We ran r²SCAN on NiTa2Ti3 (R-3m, rhombohedral) and found that its volume is 16.2 Å³/atom.
When AsO2 (Im-3m) is calculated with r2SCAN+D3(BJ)-ATM, the volume is 11.2 Å³/atom. Measurements on AsO2 (Pnma) find a volume of 13.63 Å³/atom (diffraction).